Simulation summary

Formula & Symmetry & Case & measured & Theory & Volume [Å³ per atom] \\
\hline
MnSi$_{2}$Ta & Pbam, No. 55 & - & - & DFT (r2SCAN) & 13.3 \\
CS$_{3}$Sc$_{4}$ & C2/c, No. 15 & - & - & DFT (r2SCAN) & 16.5 \\
GaO$_{8}$Ti$_{4}$ & Cm, No. 8 & - & - & r2SCAN+U & 11.9 \\
Co$_{2}$Mg$_{5}$Ni$_{6}$Zn$_{3}$ & R$\bar{3}$m, No. 166 & - & - & DFT (r2SCAN) & 12.8 \\
CuMgMnPtSe$_{4}$ & R3m, No. 160 & - & - & r2SCAN+rVV10 & 19.7 \\
In$_{3}$O$_{3}$Y & P$\bar{3}$m1, No. 164 & ISPIN = 1 & - & DFT (r2SCAN) & 19.7 \\
Cr$_{2}$FeTe$_{6}$Ti & P$\bar{3}$1m, No. 162 & - & - & DFT (r2SCAN) & 25.1 \\
fluorite CdF2 & Fm-3m & - & volume = 13.03 Å³/atom (diffraction) & DFT (r2SCAN) & 13.0 \\
La$_{2}$O$_{4}$Sn & P2$_{1}$/c, No. 14 & - & - & r2SCAN+rVV10 & 18.1 \\
zinc-blende BeS & F$\bar{4}$3m, No. 216 & - & - & r2SCAN+rVV10 & 14.3 \\
AlC$_{2}$Cr$_{2}$V & P6$_{3}$/mmc, No. 194 & - & - & DFT (r2SCAN) & 10.8 \\
CoGeLiMn & F$\bar{4}$3m, No. 216 & - & - & DFT (r2SCAN) & 11.9 \\
Na$_{2}$S$_{5}$ & Pnma, No. 62 & - & volume = 23.19 Å³/atom (diffraction) & hybrid DFT (HSE06) & 25.3 \\
GeSSe$_{2}$ & P2$_{1}$2$_{1}$2$_{1}$, No. 19 & - & - & DFT (r2SCAN) & 28.1 \\
CrFeTe$_{5}$ & P2$_{1}$/c, No. 14 & - & - & r2SCAN+rVV10 & 26.5 \\
Dy2ScGe2 & P4/mbm & - & - & DFT (r2SCAN) & 22.7 \\